* TiPtNi₂Si₄ [Pm], under 10 GPa: r2SCAN near-Fermi-level density of states (DOS, window half-width ≈ 0.2 eV) 0.497 states/eV per atom
* K₃LaI₆ [Fm3̄m], in the K₃LaBr₆ lattice: vdW-DF-cx computed VBM–CBM gap 3.17 eV
* fluorite-type PtSn2 [Fm-3m]: MACE-MPA-0 (machine-learned potential) mean atomic volume 23.5 Å³/atom [measured: volume 22.25 Å³/atom (diffraction)]
* Mg₃Hg₃S₄Se₂ [Cm]: PBEsol mean atomic volume 20.9 Å³/atom
* HfZrN₂ [P6̄m2]: PBEsol E_f -1.94 eV atom⁻¹
* ScPb₂NbO₆ [P4/mmm]: PBEsol (remark: doubtful) orientationally averaged effective hole mass (harmonic average) 0.445 m_e
* PbVN2 [R-3m]: PBE E_f 0.00 eV atom⁻¹
* MoCoSi [P6̄2m], uniaxially strained by -1.5% along [112̄0]: WC computed VBM–CBM gap 0.00 eV
* LiBe2SnGe [P4/nmm]: PBEsol computed VBM–CBM gap 0.00 eV
* Gd₂Ni₁₇Si₉ [Fmmm]: PBE+U mean atomic volume 12.4 Å³/atom
* Ti₃MoSi₃Ge [Pm], uniaxially strained by -2% along [100]: LDA computed VBM–CBM gap 0.00 eV
* Hf₄N₃ [I4/mmm], +1% isotropic strain within the (001) plane: SevenNet-l3i5 (machine-learned potential) mean atomic volume 13.5 Å³/atom
* WMo₂S₄Se₂ [Cm], uniaxially strained by +1.5% along [010]: PBE+D3(BJ) orientationally averaged effective hole mass (harmonic average) 0.704 m_e, energy difference ΔE with respect to the unstrained lattice 2.401 meV per atom, tension-positive uniaxial stress 2.896 GPa
* TiTaCu6 [Pmm2]: PET-MAD-S 1.6 (machine-learned potential) lowest zone-center optical phonon frequency (negative if imaginary) 90.16 1/cm
* V5CN4 [R-3m], -2% biaxial strain in the (11-20) plane: PET-OMAD-S (machine-learned potential) mean atomic volume 8.3 Å³/atom
* fluorite-type cobalt disilicide [Fm3̄m]: PBE mean atomic volume 12.9 Å³/atom [measured: volume 12.87 Å³/atom (diffraction)]